Computed values

Formula; Symmetry; Case; Functional; Remark; Result; measured
AgCuSnTe3; P21/m, monoclinic; uniaxially strained by -1.6% along [100]; HSE06; -; DOS within ~0.4 eV of E_F 0.356 states/eV per atom; -
IrAg7; Fm-3m, cubic; under 6 GPa pressure; r²SCAN; -; "unit cell dimension a 8.014 Å; calculated density 12.23 g cm⁻³; average nearest-neighbor distance 2.833 Å; minimum first-shell distance around Ir 2.833 Å; largest Ir–ligand distance in the first coordination shell 2.833 Å; volume change -4.113 %"; -
NbPt; Pnma, orthorhombic; -; PET-OMat-S (machine-learned potential); without LO-TO splitting; highest-frequency Γ mode without LO–TO splitting 220 cm^-1; -
ZrNb3Se8; R-3m, rhombohedral; constrained to the ZrTi3Se8 lattice; PBEsol+DMFT; -; computed VBM–CBM gap 0.0 eV; -
Mo3VS8; Cmcm, orthorhombic; -; GFN1-xTB (tight binding); doubtful: it relaxed to a cell whose proportions differ from the given one's by over 8%; cell volume per atom 17 Å³ per atom; -
CuAg5; Cmmm, orthorhombic; +3% equibiaxial strain in (001), other strain components zero; r²SCAN; -; "average nearest-neighbor distance 2.859 Å; minimum first-shell distance around Cu 2.854 Å; largest Cu–ligand distance in the first coordination shell 2.899 Å"; -
In4Al3NP6; R3m; on the lattice of In4Al3NAs6; r²SCAN; -; "average nearest-neighbor distance 2.433 Å; mean distance between the phosphorus site and the 4 closest atoms 2.523 Å"; -
SrCoCdGa2; P4/mmm, tetragonal; constrained to the SrCoZnGa2 lattice; TM; -; "reflectance at 589 nm 52.28 %; index of refraction at 589 nm 4.314; imaginary part of the refractive index at 589 nm 2.814; index of refraction at 193 nm 1.076; imaginary part of the refractive index at 193 nm 1.990"; -
TaPt6Ge; P4/mmm; -; r²SCAN; -; bulk modulus K 239 GPa; -
Na2H11PO8; Pmn21, orthorhombic; uniaxially strained by +1.5% along [100]; PET-OMat-S+D3(BJ) (machine-learned potential); without LO-TO splitting; highest-frequency Γ mode without LO–TO splitting 3508 cm^-1; -
silver indium selenide (AgInSe2); P42/m, tetragonal; uniaxially strained by -1% along [100]; PBEsol; -; cell volume per atom 32 Å³ per atom; unstrained AgInSe2 (I-42d): volume 27.00 Å³/atom (diffraction)
aluminium phosphate (AlPO4); P6222, hexagonal; -; LAK; -; electron effective mass 0.53 m₀; -
lithium hydrosulfide (LiHS); Pmc21, orthorhombic; -; WC; -; E_f -0.8 eV per atom; LiHS (phase not stated): formation enthalpy -254.4 kJ/mol
AgScInAl; Pmmm, orthorhombic; -; SCAN+rVV10; -; "DOS within ~0.2 eV of E_F 0.479 states/eV per atom; average Fermi velocity 6.671 10⁵ m/s"; -
IrMn; P4/mmm, tetragonal; +1% biaxial strain parallel to (001); LDA; -; cell volume per atom 12 Å³ per atom; unstrained IrMn (P4/mmm): volume 13.53 Å³/atom (diffraction)
CsLiAgF6; P-31c, trigonal; -; WC; doubtful: it includes the strain energy of another functional's geometry; E_f -1.8 eV per atom; -